| Formula | Symmetry | Case | Theory | Remark | Result | experiment |
|---|---|---|---|---|---|---|
| AlN$_{2}$Nb (11$\bar{2}$0) surface | R$\bar{3}$m | 8.6 Å thick film | LDA | - | electron work function 3.8 eV | - |
| BiSbTe3 | R3m | sheet, 3 layers | PBE0@PBE | doubtful | IP 5.0 eV | - |
| tungsten sulfoselenide | C2/m | 2D form, 1-layer slab | PBE+D3(BJ) | - | formation enthalpy -0.7 eV/atom | - |
| Al$_{4}$AsBi$_{3}$O$_{12}$ | R3m | - | PBE0@PBE | - | calculated electronic band gap 4.9 eV | - |
| pyrite-type germanium dioxide (001) surface | - | 9.5 Å thick film | r²SCAN | doubtful: it includes the strain energy of another functional's geometry | surface energy per unit area 1.2 J/m2 | - |
| IrCu | P-6m2 | (11-20) surface, 5.3 Å film | PBEsol | - | electron work function 5.1 eV | - |
| AsGa$_{2}$InP$_{2}$ | Cc | - | r2SCAN+rVV10 | - | cell volume per atom 23 Å³/atom | - |
| ferrous metasilicate (001) surface | C2/c | 9.9 Å thick film | PBE | - | mean distance to the closest neighbouring atom 1.701 angstrom; film thickness measured between the outermost atomic centers 8.044 angstrom; separation of the closest pair of atoms 1.586 angstrom | - |
| thortveitite-type magnesium pyroarsenate (110) surface | C2/m | 15.5 Å thick film | PBE | - | IP 7.6 eV | - |
| rubidium germanium chloride (100) surface | P2$_{1}$/m | 21.9 Å thick film | HSE06@PBE | - | IP 6.4 eV | - |
| Ni2GeSi | P21 | (100) surface, 9.3 Å film | revPBE | - | calculated electronic band gap 0.0 eV | - |
| Al$_{3}$InN$_{8}$Sc$_{4}$ | P2/m | - | r²SCAN | - | average electron effective mass 0.32 m0 | - |
| fcc cobalt | - | - | LDA | - | cell volume per atom 10 Å³/atom | volume = 11.17 Å³/atom (diffraction) |
| HfN$_{2}$Ti | P4/mmm | - | PBEsol | - | near-Fermi-level density of states (DOS, window half-width ≈ 0.2 eV) 0.403 states/eV per atom; average band velocity magnitude at E$_{F}$ 7.454 10⁵ m/s | - |
| rock-salt barium sulfide | - | - | LDA | - | cell volume per atom 31 Å³/atom | volume = 32.58 Å³/atom (diffraction) |
| AgCuLi$_{4}$Sb$_{2}$ (11$\bar{2}$0) surface | R3m | 4.6 Å thick film | PBE | - | IP 3.2 eV | - |
| aluminum arsenide | - | - | PBEsol | - | calculated electronic band gap 1.4 eV | band gap = 2.17 eV (298 K) |
| Al$_{2}$InO$_{6}$Y | R32 | - | PBE | - | cell volume per atom 10 Å³/atom | - |
| WC-type VN | P-6m2 | (11-20) surface, 5.4 Å film | PET-OMat-S (machine-learned potential) | - | surface energy per unit area 3.0 J/m2 | - |
| Ge$_{3}$Si$_{5}$ | R3m | antimony substituting for silicon (site 2 of 5), substituted fraction x = 1/20 | PBEsol | - | a-axis lattice constant 3.929 angstrom; c lattice constant 38.24 angstrom; average distance from the dopant site to its 4 nearest neighbors 2.591 angstrom; relative change in volume per atom 1.579 % | - |
| HfSi$_{8}$Ti$_{3}$ | Amm2 | indium substituting for silicon (next to 2 Hf, 6 Si and 4 Ti), 12.5% In substitution | LDA | - | near-Fermi-level density of states (DOS, window half-width ≈ 0.4 eV) 0.318 states/eV per atom | - |
| chalcopyrite cadmium germanium arsenide (110) surface | - | 8.6 Å thick film | BLYP | doubtful: it includes the strain energy of another functional's geometry | surface energy per unit area 0.3 J/m2 | - |
| yellow-phase cesium lead iodide (010) surface | - | 7.1 Å thick film | PET-MAD-S 1.6 (machine-learned potential) | - | surface energy per unit area 0.2 J/m2 | - |
| Cd$_{2}$S$_{5}$Zn$_{3}$ (11$\bar{2}$0) surface | R3m | 7.9 Å thick film | rev-vdW-DF2 | doubtful: it includes the strain energy of another functional's geometry | surface energy per unit area 0.5 J/m2 | - |
| BGa$_{2}$P$_{3}$ | Cc | neutral missing phosphorus atom (site 1 of 3), pure-element reservoirs, 36-atom supercell | LDA | - | defect formation energy 3.0 eV | - |
| S$_{2}$Se$_{2}$SnZr | Cm | 2D form, 1-layer slab | PBE+D3(BJ) | - | cleavage energy 0.4 J/m2 | - |
| La3Al11 | C2/m | neutral Al vacancy (10-fold site), 28-atom cell, Al-rich | AM05 | doubtful: it includes the strain energy of another functional's geometry | defect formation energy 1.3 eV | - |
| AlN$_{4}$ScY$_{2}$ | R3m | neutral missing scandium atom, 32-atom simulation cell | r²SCAN | - | avg. 1NN radial relaxation around the defect (+ outward, − inward) 0.122 angstrom; largest displacement of a host atom 0.145 angstrom | - |
| zinc-blende GaAs | F-43m | (110) surface, 8.2 Å film | HSE06@PBE | - | electron affinity (EA) 3.6 eV | electron affinity = 4.07 eV (single crystal, (110) face, photoelectric threshold minus gap) |
| Al$_{3}$Cu$_{2}$ | P$\bar{3}$m1 | tin substituting for aluminum (11-fold site), 11.1% Sn substitution | RPBE | - | near-Fermi-level density of states (DOS, window half-width ≈ 0.4 eV) 0.330 states/eV per atom | - |
| As$_{3}$Ga$_{2}$In | P3m1 | - | PBEsol | - | formation enthalpy -0.3 eV/atom | - |
| PbSeSnTe (11$\bar{2}$0) surface | R3m | 6.6 Å thick film | PBEsol | - | mean distance to the closest neighbouring atom 2.791 angstrom; film thickness measured between the outermost atomic centers 4.472 angstrom; separation of the closest pair of atoms 2.554 angstrom | - |